First-principles data

Within GW (G₀W₀@HSE06), AsGa$_3$PSb in Cm, monoclinic is found to have a theoretical smallest direct gap of 1.530 eV.

BeMg$_3$Te$_4$ in I$\bar{4}$2m, tetragonal was studied in MS-B86bl, where its hole mass (harmonic mean over directions) equals 0.427 m_e.

AsSbSr$_3$ in Pmmn, orthorhombic was studied in SevenNet-0 (machine-learned potential) (remark: without LO-TO splitting), where its top optical phonon equals 134 cm-1.

Within HSE06, NiS$_3$Si in C2/m, monoclinic is found to have a mean electron mass of 0.70 m_e.

GaInO$_3$ in Cmc2$_1$, orthorhombic (+0.75% uniaxial strain along [100]) was studied in MS-B86bl, where its theoretical band gap equals 1.91 eV. Measurements on unstrained GaInO3 (β-Ga2O3 type, C2/m) find a band gap of 3.3 eV (approximate).

GdRbS$_2$ in R$\bar{3}$m, rhombohedral was studied in HSE06, where its volume equals 28.1 Å³/atom. When it is measured, the volume is 27.71 Å³/atom (293 K, diffraction).

Al$_3$Pt$_2$Ru$_2$Ti in P4mm, tetragonal was studied in GGA-PBEsol, where its energy of formation equals -0.87 eV/atom.

Within RPA@PBEsol, NiSc in Pm$\bar{3}$m, cubic (remark: doubtful: it includes the strain energy of another functional's geometry) is found to have an energy of formation of -0.49 eV/atom. When it is measured, the formation enthalpy is -89.3 kJ/mol (give or take 0.024, by direct synthesis calorimetry).

Within r²SCAN, Sr2SiO4 in I4/mmm is found to have a volume of 12.0 Å³/atom.

Within M06-2X, Au2GeS3 in Cc is found to have a theoretical smallest direct gap of 3.654 eV.

Within rVV10, Mo$_2$S$_7$SeW$_2$ in P3m1, trigonal (+1.5% biaxial strain in the (0001) plane) is found to have a volume of 19.3 Å³/atom.

Ga$_3$O$_7$V in R3m, rhombohedral (-1% biaxial strain in the (11-20) plane) was studied in r2SCAN+rVV10, where its volume equals 11.7 Å³/atom.

ZrAgAl in P-6m2 (-1.5% uniaxial strain along [0001]) was studied in r²SCAN, where its volume equals 18.5 Å³/atom.

Al$_2$AsP in Pmc2$_1$, orthorhombic was studied in r²SCAN, where its lattice constant a equals 3.932 Å, its lattice constant b equals 6.811 Å, its lattice constant c equals 6.463 Å, its density equals 3.067 g/cm³, its mean distance to the nearest neighbour equals 2.391 Å and its shortest distance from Al to its first shell of neighbours equals 2.370 Å.

Within HSE06, Li$_2$Mg$_2$P$_4$Sr$_3$ in P$\bar{3}$m1, trigonal is found to have an energy of formation of -1.09 eV/atom.

C$_5$Nb$_2$Ta$_2$W in P3m1, trigonal was studied in GGA-PBEsol, where its density of states within about 0.2 eV of the Fermi level equals 0.642 states/eV per atom, its shear modulus (Hill average) equals 152.0 GPa, its Young's modulus (Hill average) equals 393.2 GPa, its elastic constant C11 equals 541.0 GPa, its elastic constant C12 equals 199.0 GPa and its elastic constant C13 equals 151.5 GPa.